Formula & Space group & System & Theory & Remark & Result & expt. \\
\hline
Ag$_3$LaGa$_2$O$_6$ & C2/m & +1% [100] uniaxial strain & HSE06 & - & electron effective mass m* 0.40 mₑ & - \\
TiAl7 & Fm-3m & - & PBEsol & - & bulk modulus K 95 GPa & - \\
cadmium mercury tin telluride (Cd2HgSnTe4) & P1 & - & PET-OMat-S (machine-learned potential) & - & bulk modulus K 21 GPa & - \\
HfSSe & P6$_3$mc & -0.75% [1$\bar{1}$00] uniaxial strain & DD-RSH-CAM & - & theoretical minimum direct band gap 2.257 eV & - \\
Cu$_2$ZnGa$_2$S$_5$ & Cm & - & PBEsol & doubtful & Ga-site bond length averaged over the 4 nearest neighbours 2.300 Å & - \\
W$_2$RuCo$_2$Si$_4$ & P3m1 & - & LDA & - & volume 14.0 Å³ per atom & - \\
ThSi2-type yttrium disilicide & I4$_1$/amd & - & LAK & doubtful: it includes the strain energy of another functional's geometry & E$_f$ -0.46 eV per atom & - \\
BeZrIrAl & P$\bar{4}$2m & - & PBEsol & - & reflectance at 589 nm 50.12 %; index of refraction at 589 nm 4.310; optical extinction coefficient at a wavelength of 589 nm 2.523; index of refraction at 193 nm 1.654; optical extinction coefficient at a wavelength of 193 nm 2.642 & - \\
InAl4P2As3 & I-4m2 & - & PBEsol & - & polycrystalline transverse sound velocity 3.208 km/s; θ$_D$ from the mean sound velocity 375.3 K & - \\
NbMo$_3$Se$_6$Te$_2$ & P3m1 & (0001)-plane biaxial strain: -0.8% & HSE06+D3(BJ) & doubtful: the average over energy may be far from the value at the Fermi level itself, and can even change the other way & near-Fermi-level density of states (DOS, window half-width ≈ 0.4 eV) 0.200 states/eV per atom & - \\
Sn5HgSe6 & C2/m & - & PBEsol & - & volume 25.7 Å³ per atom & - \\
Ti$_2$MoNi & P4/mmm & - & HSE06 & - & near-Fermi-level density of states (DOS, window half-width ≈ 0.2 eV) 0.666 states/eV per atom; average v$_F$ 4.017 10⁵ m/s & - \\
ordered Cd$_{0.75}$Hg$_{0.25}$S & R3m & (11$\bar{2}$0)-plane biaxial strain: +3% & SevenNet-0 (machine-learned potential) & - & volume 27.2 Å³ per atom & - \\
Y3CuSe6 & P-1 & +3% uniaxial strain along [001] & PBEsol & - & volume 24.3 Å³ per atom & - \\
TaFe$_4$Zn & F$\bar{4}$3m & - & AM05 & - & near-Fermi-level density of states (DOS, window half-width ≈ 0.2 eV) 0.730 states/eV per atom; spin polarisation in the vicinity of the Fermi level 8.97 %; maximum spin magnetic moment on a single atom 1.664 μB & - \\
K$_2$MgH$_4$ & I4/mmm & - & PBEsol & - & a-axis lattice constant 3.990 Å; lattice parameter c 13.42 Å; theoretical density 1.657 g/cm3; average nearest-neighbor distance 2.219 Å & a = 4.036, c = 13.592 Å (diffraction) \\
Li$_3$AgH$_4$Se$_4$ & P2 & with the lattice vectors of NaLi$_3$H$_4$Se$_4$ & LDA & - & theoretical minimum direct band gap 1.972 eV & - \\
Hf$_3$SnSe$_7$Te & P3m1 & (0001)-plane biaxial strain: +1.6% & rev-vdW-DF2 & doubtful: the average over energy may be far from the value at the Fermi level itself, and can even change the other way & near-Fermi-level density of states (DOS, window half-width ≈ 0.4 eV) 0.203 states/eV per atom & - \\
Ga2SiSe & I-42d & - & HSE06 & - & theoretical band gap 1.80 eV & - \\
Li2ScMnSe4 & P2/m & - & AM05 & - & theoretical band gap 0.00 eV & - \\
C$_2$H$_2$N$_2$S$_2$ & Pbca & at p = 1.5 GPa & HISS & - & theoretical band gap 4.15 eV & - \\
ScFe6Ge4 & R-3m & spins parallel & PBEsol & - & volume 12.6 Å³ per atom & - \\
Ta$_4$CoFe$_3$ & P4/mmm & - & PBEsol & - & net magnetic moment μ 0.52 μB/atom & - \\
Ba$_2$In$_7$Sn & P$\bar{4}$m2 & at p = 2 GPa & PBEsol & - & volume 28.2 Å³ per atom & - \\